Calculated properties

| compound | space group | case | experiment | method | remark | result |
|---|---|---|---|---|---|---|
| Co2Ni4AlGe5 | I4/mmm | - | - | r²SCAN+rVV10 | - | near-Fermi-level density of states (DOS, window half-width ≈ 0.4 eV) 0.395 states/eV per atom; electron spin polarization in an energy window around EF -9.29 %; maximum site-projected spin moment 0.964 μB |
| L21 MnNi2Al | - | - | - | r²SCAN | without LO-TO splitting | highest-frequency Γ mode without LO–TO splitting 321 cm-1 |
| Cd7S4Te3 | R3m | - | - | PBEsol | - | E_form -0.49 eV per atom |
| SnGeSi2O8 | C2/m | - | - | HSE06+BSE | - | 589 nm refractive index with excitonic contributions included 1.936 |
| AgCu2AsS4 | Pmn21 | - | - | PBEsol | - | Debye characteristic temperature from elastic data 300.0 K |
| RbCl2F | P4/mmm | -0.5% uniaxial strain along [100] | - | PBEsol | - | calculated min. direct gap 2.320 eV |
| TiIrPdCu | F-43m | - | - | PET-OMAD-S (machine-learned potential) | - | volume per atom 13.7 A^3/atom |
| fluorite calcium fluoride | - | - | a = 5.45 Å, density = 3.2 g/cm³ (fluorite, colorless) | r²SCAN | - | lattice parameter along the a axis 5.451 angstrom; density ρ 3.202 g/cm3; average distance from each atom to its closest neighbor 2.360 angstrom; average nearest-neighbor distance around F (CN = 4) 2.360 angstrom |
| ordered ZnSe0.25Te0.75 | R3m | - | - | HISS | - | average electron effective mass 0.16 m_0 |
| Ir4P4Te3S | R3 | - | - | r²SCAN+D3(BJ)-ATM | - | average electron effective mass 0.66 m_0 |
| La2Co2O3S2 | I4/mmm | - | - | r²SCAN | not the ground state | volume per atom 15.8 A^3/atom |
| In2Au4SbBi | Fmmm | - | - | r²SCAN | doubtful | near-Fermi-level density of states (DOS, window half-width ≈ 0.2 eV) 0.432 states/eV per atom |
| ordered Mg0.5Cd0.25Zn0.25Se | Amm2 | - | - | r²SCAN-L | - | volume per atom 25.9 A^3/atom |
| NaCdPO4 | I-4 | +3% biaxial strain in the (100) plane | - | r²SCAN | - | lattice parameter c 7.854 angstrom; density ρ 3.461 g/cm3; average distance from each atom to its closest neighbor 1.746 angstrom; shortest Na nearest-neighbour distance 2.307 angstrom; distance from Na to its farthest first-shell neighbor 2.339 angstrom; (100) out-of-plane strain -3.389 % |
| K2InBiI4Br2 | P1 | - | - | LDA | - | hole conductivity effective mass (directional harmonic mean) 0.165 m_0; enthalpy of mixing ΔH_mix from the R3 end members K2InBiBr6 and K2InBiI6 2.965 meV/atom |
| NbCu2Ag | P4/mmm | - | - | PET-OMAD-S (machine-learned potential) | without LO-TO splitting | highest-frequency Γ mode without LO–TO splitting 225 cm-1 |
| Ca6PtAg | Amm2 | - | - | r²SCAN | - | E_form -0.40 eV per atom |
| Sr2AgGa | Fm-3m | - | - | revTPSS | - | volume per atom 28.9 A^3/atom |
| CuSiSO2 | Pmc21 | at 4 GPa | - | rVV10 | - | near-Fermi-level density of states (DOS, window half-width ≈ 0.2 eV) 0.344 states/eV per atom; electron spin polarization in an energy window around EF -50.08 % |
| ordered Hf0.25Ti0.75 | Cmcm | - | - | PET-OMat-S (machine-learned potential) | - | volume per atom 18.7 A^3/atom |
| MnPd5 | P-62m | - | - | r²SCAN | not the ground state | magnetic moment 0.93 μB/atom |
| ordered Hf0.5Zr1.5Pd | P4mm | - | - | vdW-DF3-opt1 | - | E_form -0.52 eV per atom |
| LaYAuGe | Amm2 | - | - | r²SCAN | - | λep 0.371; conduction-electron mean free path at 300 K 4.481 nm |
| SbI3Br2Cl6 | P-1 | at 4.5 GPa | - | DD-RSH-CAM | - | calculated VBM–CBM gap 2.33 eV |
| GaAlB2As4 | Pm | - | - | HSE06 | - | calculated VBM–CBM gap 1.05 eV |
| LuMn2Sb2 | P-3m1 | - | - | r²SCAN | - | lowest zone-centre optic mode frequency (negative when imaginary) 82.57 cm-1 |
| Cs2AgI | P4/mmm | - | - | r²SCAN | without LO-TO splitting | highest-frequency Γ mode without LO–TO splitting 65 cm-1 |
| zinc blende cadmium(II) sulfide | F-43m | +1.5% shear strain between [110] and [001] | - | r²SCAN | - | average distance from each atom to its closest neighbor 2.546 angstrom; shortest S nearest-neighbour distance 2.546 angstrom; distance from S to its farthest first-shell neighbor 2.550 angstrom |
| V2Ir3Si | P4/mmm | - | - | HSE06 | doubtful: it includes the strain energy of another functional's geometry | E_form -0.67 eV per atom |
| AlN (aluminum nitride) | - | - | volume = 10.43 Å³/atom (diffraction) | PBEsol | - | volume per atom 10.5 A^3/atom |
| ordered CaHgSi0.5Ge0.5 | P-6m2 | - | - | PBEsol | without LO-TO splitting | highest-frequency Γ mode without LO–TO splitting 267 cm-1 |
| TiRh2Al3 | P4/mmm | - | - | PBEsol | - | elastic tensor component C33 202.0 GPa; elastic tensor component C44 123.0 GPa; polarization-averaged intraband plasma energy 3.692 eV; bare in-plane plasma frequency ωp,ab 3.763 eV; Drude plasma frequency for light polarized along c 3.545 eV; direction-averaged ρλ 16.30 10⁻¹⁶ Ω m² |